First-principles data

* AgBa₂Si₃ (#70), -1.2% axial strain in the [001] direction: PBE average volume per atom 26.6 Å³ per atom [experiment: unstrained AgBa2Si3 (Fddd): volume = 26.30 Å³/atom (diffraction)]
* Li2LaGa (Fm-3m): PBE average volume per atom 20.5 Å³ per atom
* BN (#42), (010) plane strained biaxially by +1.5%: LDA average volume per atom 8.9 Å³ per atom [experiment: unstrained BN (F-43m): volume = 5.91 Å³/atom (diffraction)]
* GeZrTi2O8 (I-4m2): MACE-MPA-0 (machine-learned potential) average volume per atom 12.1 Å³ per atom
* ZrTiO4 (F-43m): AM05 average volume per atom 27.4 Å³ per atom
* AuSrAs (#194): vdW-DF-C09 average volume per atom 24.4 Å³ per atom
* TiPbO₂Te (#123): PBEsol average volume per atom 18.1 Å³ per atom
* ScBa2NbO6 (P4/mmm): MACE-MPA-0 (machine-learned potential) average volume per atom 14.6 Å³ per atom
* L12 Ni₃Mn (#221): LDA average volume per atom 10.3 Å³ per atom [experiment: volume = 11.60 Å³/atom (diffraction)]
* InGa3Se2S2 (P3m1), at 4.5 GPa: PBE+D3(BJ) average volume per atom 21.9 Å³ per atom
* SnSiCO₆ (#3): SevenNet-0+D3(BJ) (machine-learned potential) average volume per atom 13.5 Å³ per atom
* Cu₃Sr₂O₄Br₂ (#139): MACE-MPA-0 (machine-learned potential) average volume per atom 19.2 Å³ per atom [experiment: volume = 18.22 Å³/atom (diffraction)]
* ordered Sn₀.₂₅Ge₀.₅Si₀.₂₅O₂ (#12), (001) plane strained biaxially by -0.5%: r²SCAN average volume per atom 9.5 Å³ per atom
* beta-AlGaO₃ (#12), -1.5% axial strain in the [010] direction: MACE-MPA-0+D3(BJ) (machine-learned potential) average volume per atom 10.1 Å³ per atom
* Nb₃Ta₂ZrN₆ (#8), +0.75% axial strain in the [001] direction: PET-MAD-S 1.6 (machine-learned potential) average volume per atom 10.9 Å³ per atom
* SnSi₁₁ (#8), under 2 GPa pressure: MACE-MPA-0 (machine-learned potential) average volume per atom 22.4 Å³ per atom